{"compound": "trigonal InGa₂ScN₄", "space_group": "P3m1", "system": "-1% axial strain in the [0001] direction", "method": "PBEsol", "unit cell dimension a [Å]": 3.352, "c [Å]": 10.71, "mass density [g/cm3]": 5.660, "mean nearest-neighbour (NN) spacing [Å]": 1.995, "smallest first-neighbour distance of gallium [Å]": 1.931, "first-shell Ga bond distance (max.) [Å]": 2.017}
{"compound": "orthorhombic NaNiPO₄", "space_group": "Pnma", "method": "PBE+U", "unit cell dimension a [Å]": 11.36, "b-axis lattice constant [Å]": 6.448, "c [Å]": 4.689}
{"compound": "Ti8Mo4CN3", "space_group": "P-3m1", "system": "at 4 GPa", "method": "r²SCAN", "unit cell dimension a [Å]": 2.903, "c [Å]": 28.29, "mass density [g/cm3]": 6.599, "mean nearest-neighbour (NN) spacing [Å]": 2.267, "smallest first-neighbour distance of molybdenum [Å]": 2.857, "first-shell Mo bond distance (max.) [Å]": 2.903}
{"compound": "trigonal CdZn₅S₆", "space_group": "P3m1", "system": "at 1.5 GPa", "method": "r²SCAN", "unit cell dimension a [Å]": 3.828, "c [Å]": 18.97, "mass density [g/cm3]": 4.355, "mean nearest-neighbour (NN) spacing [Å]": 2.330, "smallest first-neighbour distance of sulfur [Å]": 2.306, "first-shell S bond distance (max.) [Å]": 2.511}
{"compound": "fluorite-type SrCl₂", "method": "PBE", "unit cell dimension a [Å]": 7.043, "mass density [g/cm3]": 3.013, "mean nearest-neighbour (NN) spacing [Å]": 3.050, "smallest first-neighbour distance of strontium [Å]": 3.050, "first-shell Sr bond distance (max.) [Å]": 3.050, "observed": "a = 6.977 Å (fluorite type), density = 3.052 g/cm³ (fluorite, 300 K, X-ray density)"}
{"compound": "monoclinic AlScTa₂O₈", "space_group": "P2", "system": "+2% axial strain in the [001] direction", "method": "PBEsol", "unit cell dimension a [Å]": 4.614, "b-axis lattice constant [Å]": 5.571, "c [Å]": 5.098, "mass density [g/cm3]": 7.119, "mean nearest-neighbour (NN) spacing [Å]": 1.936, "smallest first-neighbour distance of scandium [Å]": 2.046}
{"compound": "Sb4Bi3Br3", "space_group": "C2/m", "method": "PBE", "unit cell dimension a [Å]": 23.83, "b-axis lattice constant [Å]": 4.035, "c [Å]": 7.558, "mass density [g/cm3]": 6.415, "mean nearest-neighbour (NN) spacing [Å]": 2.969, "cell angle beta (conventional cell) [°]": 105.4}
{"compound": "orthorhombic RhGe", "space_group": "Pnma", "system": "+2.4% axial strain in the [100] direction", "method": "r²SCAN", "unit cell dimension a [Å]": 5.796, "b-axis lattice constant [Å]": 3.251, "c [Å]": 6.437, "mass density [g/cm3]": 9.612, "mean nearest-neighbour (NN) spacing [Å]": 2.480, "smallest first-neighbour distance of germanium [Å]": 2.480, "observed": "RhGe (orthorhombic MnP-type, Pnma): a = 5.704, b = 3.215, c = 6.504 Å (Pnma setting, single crystal X-ray diffraction, on the paper's own axes); unstrained RhGe (Pnma): density = 9.7 g/cm³ (experimental, not X-ray)"}